Simulation summary

monoclinic Ga2AlPAs2 [C2], +2.25% (001) biaxial strain, out-of-plane dimension fixed by PBE+D3(BJ) → calculated smallest direct gap 0.975 eV
tetragonal lanthanum niobate [P-4m2] by TPSS → calculated smallest direct gap 2.151 eV [measured: LaNbO4 (C2/c): optical gap 4.35 eV (from a fit that allows for excitons, at an unstated temperature, by diffuse reflectance, on a powder)]
Lu4Ag2LiCuS8 [Cm], -1.5% biaxial strain in the (001) plane by PBEsol+D3(BJ) → calculated smallest direct gap 1.671 eV
SrZnNF [P4/nmm] by HSE06@PBE → calculated smallest direct gap 2.549 eV
trigonal HfSn4S10 [P-3m1] by LDA → calculated smallest direct gap 1.386 eV
Zn2SSe [P3m1], +1.5% biaxial strain in the (0001) plane by GW (G0W0 from PBE) → calculated smallest direct gap 2.794 eV
TaNb2BiO10 [Amm2], on the lattice of TaNb2VO10 by HSE06 → calculated smallest direct gap 3.492 eV
tetragonal BaSrZr2O6 [P4/mmm] by RPBE → calculated smallest direct gap 3.627 eV
cubic indium germanate [Fd-3m], +2.4% [111] uniaxial strain by PBE+D3 → calculated smallest direct gap 1.083 eV [measured: unstrained In2Ge2O7 (C2/m): band gap 4.43 eV]
tetragonal In3SbP2 [I-4m2], -1.5% equibiaxial strain in (110) by LDA+SOC (remark: doubtful: the gap is so narrow that the bands may be crossed or inverted) → calculated smallest direct gap 0.035 eV
trigonal TiSi7C8 [P3m1] by PBE0 → calculated smallest direct gap 3.002 eV
Mg2Cd2SeTe3 [Cm], -1.6% uniaxial strain along [001] by HSE06@PBE → calculated smallest direct gap 1.958 eV
monoclinic Na3HF2 [C2/m] by HSE06@PBE → calculated smallest direct gap 5.386 eV
trigonal Al3PAs2 [P3m1], +1.5% equibiaxial strain in (11-20) by revTPSS → calculated smallest direct gap 2.010 eV
palladium diselenide, two-dimensional (2D) nanosheet by HSE06@PBE → calculated smallest direct gap 2.303 eV
trigonal ordered SnS1.5Se0.5 [P3m1], +3% (11-20) biaxial strain, out-of-plane dimension fixed by PBE+D3(BJ) → calculated smallest direct gap 1.034 eV